DFT results

LN-type ZnTiO3 by r2SCAN meta-GGA => lattice parameter a 5.093 Å, lattice parameter c 13.75 Å [lab value: a = 5.095, c = 13.718 Å (powder X-ray diffraction)]
MnB4, (010) film, about 11 Å thick by DFT (PBEsol) => lattice parameter a 2.918 Å, lattice parameter b 4.566 Å, average nearest-neighbour interatomic distance 1.750 Å, thickness between the outermost atoms 10.02 Å
Nb2Fe3Co [#166], Pt atom occupying a Co lattice site, 1 out of 4 by r2SCAN meta-GGA => lattice parameter a 4.896 Å, lattice parameter c 12.02 Å, avg. dopant–NN distance (6 neighbors) 2.528 Å, per-atom volume change ΔV/V0 1.727 %
lithium niobate-type ZnGeO3, Rh atom occupying a Ge lattice site, 1 out of 8 by r2SCAN meta-GGA => lattice parameter a 5.034 Å, lattice parameter c 13.12 Å, avg. dopant–NN distance (6 neighbors) 1.993 Å, per-atom volume change ΔV/V0 1.258 %
La5Pd2Al [#69] by r2SCAN meta-GGA => lattice parameter a 11.60 Å, lattice parameter b 11.61 Å, lattice parameter c 13.78 Å
SiC [#156], S atom occupying a C lattice site (site 2 of 5), 1 out of 20 by r2SCAN meta-GGA => lattice parameter a 3.103 Å, lattice parameter c 12.72 Å, per-atom volume change ΔV/V0 2.643 %
MgZrSn [#129] by r2SCAN meta-GGA => lattice parameter a 4.133 Å, lattice parameter c 7.790 Å, ρ 5.847 g cm⁻³, average nearest-neighbour interatomic distance 2.913 Å, min. internuclear distance 2.908 Å
Ti2NbSi6 [#21] by r2SCAN meta-GGA => lattice parameter a 4.745 Å, lattice parameter b 8.189 Å, lattice parameter c 6.568 Å, ρ 4.647 g cm⁻³, average nearest-neighbour interatomic distance 2.559 Å, min. internuclear distance 2.529 Å
Sn4Ge4AsO15 [#44] by DFT (PBEsol) => lattice parameter a 6.502 Å, lattice parameter b 12.52 Å, lattice parameter c 6.886 Å
HfIrAl5 [P4/mmm], Ti substituting for Hf, 1 in 4 by r2SCAN meta-GGA => lattice parameter a 4.175 Å, lattice parameter c 6.684 Å, avg. dopant–NN distance (12 neighbors) 2.878 Å, per-atom volume change ΔV/V0 -0.907 %
infinite-layer SrCuO2, Br atom occupying an O lattice site, 1 out of 16 by r2SCAN meta-GGA => lattice parameter a 3.997 Å, lattice parameter c 3.482 Å, avg. dopant–NN distance (2 neighbors) 2.228 Å, per-atom volume change ΔV/V0 5.702 %
MoPtNi4 [#216] by r2SCAN meta-GGA => lattice parameter a 6.572 Å
GaAl5P4Sb2 [#8] by DFT (PBEsol) => lattice parameter a 6.927 Å, lattice parameter b 4.026 Å, lattice parameter c 19.90 Å, ρ 3.424 g cm⁻³, average nearest-neighbour interatomic distance 2.430 Å, mean P–neighbor distance (4 nearest neighbors) 2.413 Å
Sr2La4Sn3O2 [#139] by r2SCAN meta-GGA => lattice parameter a 5.006 Å, lattice parameter c 26.43 Å, ρ 5.611 g cm⁻³, average nearest-neighbour interatomic distance 2.781 Å, min. internuclear distance 2.523 Å
Mg5ZnO6 [P4/mmm] by r2SCAN meta-GGA => lattice parameter a 2.982 Å, lattice parameter c 12.65 Å
KNaTa2O6 [Amm2], Ti substituting for Ta, 1 in 6 by r2SCAN meta-GGA => lattice parameter a 7.936 Å, lattice parameter b 5.593 Å, lattice parameter c 5.595 Å, avg. dopant–NN distance (6 neighbors) 1.978 Å, per-atom volume change ΔV/V0 -0.661 %
Ta2PdSe6 [#12], P atom occupying a Se lattice site (site 2 of 3), 1 out of 18 by r2SCAN+D3(BJ) => lattice parameter a 12.51 Å, lattice parameter b 3.368 Å, lattice parameter c 10.40 Å, avg. dopant–NN distance (3 neighbors) 2.432 Å, per-atom volume change ΔV/V0 -1.046 %
BaCaMn2O5 [#123] by r2SCAN meta-GGA (remark: not the ground state) => lattice parameter a 3.877 Å, lattice parameter c 7.543 Å, ρ 5.380 g cm⁻³, average nearest-neighbour interatomic distance 2.103 Å, mean Mn–neighbor distance (5 nearest neighbors) 1.962 Å
CsCl-type TiRu, Cd atom occupying a Ru lattice site, 1 out of 16 by r2SCAN meta-GGA => lattice parameter a 3.081 Å, avg. dopant–NN distance (8 neighbors) 2.733 Å, per-atom volume change ΔV/V0 1.408 %
Hf2Si [#140], Ga atom occupying a Hf lattice site, 1 out of 16 by r2SCAN meta-GGA => lattice parameter a 6.557 Å, lattice parameter c 5.137 Å, avg. dopant–NN distance (15 neighbors) 3.174 Å, per-atom volume change ΔV/V0 -0.669 %
La2Au4Ga3Sb [#115] by r2SCAN meta-GGA => lattice parameter a 4.467 Å, lattice parameter c 10.98 Å
L12 TaRh3, Pd atom occupying a Ta lattice site, 1 out of 8 by r2SCAN meta-GGA => lattice parameter a 3.861 Å, avg. dopant–NN distance (12 neighbors) 2.743 Å, per-atom volume change ΔV/V0 -0.185 %
W2SSeTe2 [#156], Sb atom occupying a Te lattice site (site 1 of 2), 25% Sb doping by rev-vdW-DF2 => lattice parameter a 3.337 Å, lattice parameter c 13.66 Å, avg. dopant–NN distance (3 neighbors) 2.853 Å, per-atom volume change ΔV/V0 -0.809 %
Al2S3 [#148] by HSE06 hybrid DFT => lattice parameter a 5.989 Å, lattice parameter c 17.00 Å